Calculated properties

BaSi₂ in P6/mmm was studied in DFT-HSE06, where its mean atomic volume equals 24.8 Å³ per atom. In experiments on BaSi2 (P6/mmm), the volume is 26.87 Å³/atom (diffraction). Ti₂W₂CN in I4̄m2 was studied in DFT-PBEsol, where its mean atomic volume equals 12.3 Å³ per atom. Rb₂Zn₂OSe₂ in C2/m ([100] axis strained uniaxially by -2%) was studied in PET-OMat-S+D3(BJ) (machine-learned potential), where its mean atomic volume equals 23.5 Å³ per atom. CaNbB₄ in P6/mmm was studied in DFT-HSE06, where its mean atomic volume equals 10.4 Å³ per atom. Y₃Au₂In in P4/mmm was studied in r2SCAN+SOC, where its mean atomic volume equals 24.2 Å³ per atom. Ti₂In in Cmcm was studied in DFT-HSE06, where its mean atomic volume equals 18.3 Å³ per atom. In₅As₂Sb₃ in Imm2 ((001)-plane biaxial strain: -1.5%) was studied in DFT-r2SCAN, where its mean atomic volume equals 31.9 Å³ per atom. Within Stillinger-Weber (force field), Cd₄STe₃ in Cm is found to have a mean atomic volume of 31.5 Å³ per atom. Within DFT-HSE06, RhNiCuIn in F4̄3m is found to have a mean atomic volume of 13.9 Å³ per atom. Within vdW-DF-cx, α-N in Pa-3 (at 1 GPa) is found to have a mean atomic volume of 18.4 Å³ per atom. Al₈P₃As₄Sb in Pm was studied in optB88-vdW, where its mean atomic volume equals 23.2 Å³ per atom. Within DFT-PBEsol, Sr₂CdO₃ in I4/mmm is found to have a mean atomic volume of 15.5 Å³ per atom. Cd₃Hg₂S₄Te in Imm2 ((100)-plane biaxial strain: +3%) was studied in DFT (LDA), where its mean atomic volume equals 27.0 Å³ per atom. Within DFT-r2SCAN, ZnO in P3m1 is found to have a mean atomic volume of 11.8 Å³ per atom. In experiments on ZnO (P63mc), the volume is 11.90 Å³/atom (298 K, diffraction). Within DFT-PBEsol, TlTaF6 in Fm-3m is found to have a mean atomic volume of 25.7 Å³ per atom. HgBe₂S₂Te in P3m1 was studied in DFT-PBEsol, where its mean atomic volume equals 19.7 Å³ per atom.